Calculated properties

HSE06 predicts that ordered Sn0.75Ge0.25O2 (No. 115) (under 5 GPa pressure) has a calculated E_g (direct) of 3.800 eV.
r²SCAN gives PtTa (No. 51) a calculated VBM–CBM gap of 0.0 eV. In the lab, PtTa (phase not stated) shows a band gap of 0 eV (a metal, no gap).
PBEsol gives GaBP2 (P-4m2) (-1.6% uniaxial strain along [100]) an energy difference ΔE with respect to the unstrained lattice of 2.825 meV atom⁻¹ and an applied uniaxial stress (σ > 0 for tension) of -3.466 GPa.
r2SCAN+rVV10 predicts that Pd2YAg (No. 123) has an average volume per atom of 18 Å3/atom.
r2SCAN+D3(BJ) predicts that ordered WS1.25Se0.75 (No. 156) (under 1.5 GPa pressure) has a unit-cell parameter a of 3.201 Å, a unit cell dimension c of 24.80 Å, a D_calc of 8.547 g/cc, a ⟨d_NN⟩ of 2.442 Å, a shortest Se–neighbor distance in the first coordination shell of 2.508 Å and a distance from Se to its farthest first-shell neighbor of 2.514 Å.
r²SCAN predicts that Pb5SSe3Te (No. 107) (uniaxial strain ε = -1.5% along [001]) has a lowest zone-center optical phonon frequency (negative if imaginary) of -63.07 1/cm.
SevenNet-0 (machine-learned potential) gives CrFeCoGaC (Pmmm) a highest Γ-point phonon frequency of the simulation cell of 634.5 1/cm and a formation energy referenced to the P4/mmm phases of CrCo2GaC and CrFe2GaC of -5.804 meV atom⁻¹.
SOGGA11 predicts that GaNiP (No. 216) has a bulk modulus K of 109 GPa.
PET-OMat-S (machine-learned potential) gives SnGaInZnN4 (No. 6) a bulk modulus K of 130 GPa.
PBEsol gives MoWNbTa (No. 139) (-1.5% biaxial strain in (001), no Poisson relaxation) a calculated VBM–CBM gap of 0.0 eV.
r2SCAN+D3(BJ)-ATM predicts that NbLa3O7 (No. 63) has a formation enthalpy of -3.6 eV atom⁻¹.
SevenNet-0 (machine-learned potential) gives LaScAu2O6 (P2/m) a G_VRH of 26.82 GPa, a VRH-averaged elastic modulus E of 74.04 GPa, an isotropic Poisson ratio (VRH) of 0.380, an aggregate compressional wave velocity V_P of 4.300 km s⁻¹, a polycrystalline shear wave velocity of 1.890 km s⁻¹ and a θ_D^el of 258.2 K.
PBEsol predicts that AlTiIrNb (No. 216) (remark: not the ground state) has a magnetic moment of 0.5 μB/atom.
PBEsol predicts that Ga2SbSe (No. 12) has an electronic density of states near the Fermi level (within about 0.4 eV) of 0.377 states/eV per atom.
PBEsol predicts that La2AsTe (No. 160) has a bulk modulus K of 64 GPa.
HSEsol gives Ir ((111) plane strained biaxially by +0.8%) an electronic density of states near the Fermi level (within about 0.2 eV) of 0.729 states/eV per atom and a Fermi-surface average of v_F of 9.451 10⁵ m/s.
optB88-vdW predicts that L12 Rh3V (uniaxial strain ε = +1.2% along [001]) has an average volume per atom of 14 Å3/atom. Measurements on unstrained Rh3V (Pm-3m) find a volume of 13.66 Å³/atom (diffraction).
PBEsol predicts that SnZnAgNaS4 (No. 82) has a calculated E_g (direct) of 0.825 eV.
r²SCAN gives ZnAuCuGeTe4 (No. 82) a calculated VBM–CBM gap of 0.0 eV.
HSE06 gives ZrNbCN (No. 25) (remark: without LO-TO splitting) a highest Γ-point phonon frequency of 745 1/cm.
r²SCAN predicts that Y2SSe2 (Immm) has an average volume per atom of 28 Å3/atom.
r²SCAN predicts that SrCaZn (P4/nmm) (remark: without LO-TO splitting) has a highest Γ-point phonon frequency of 211 1/cm.
r²SCAN gives PdTl2Cl3Br (No. 38) (uniaxial strain ε = -0.8% along [001]) an energy difference ΔE with respect to the unstrained lattice of 0.104 meV atom⁻¹ and an applied uniaxial stress (σ > 0 for tension) of -0.130 GPa.
PBEsol predicts that Co4Ti4YDy (No. 65) has a D_calc of 6.916 g/cc, a ⟨d_NN⟩ of 2.493 Å, a unit-cell parameter a of 5.780 Å, a lattice parameter b of 9.742 Å, a unit cell dimension c of 5.788 Å and an average distance d_avg from Y to the 16 nearest atoms of 3.142 Å.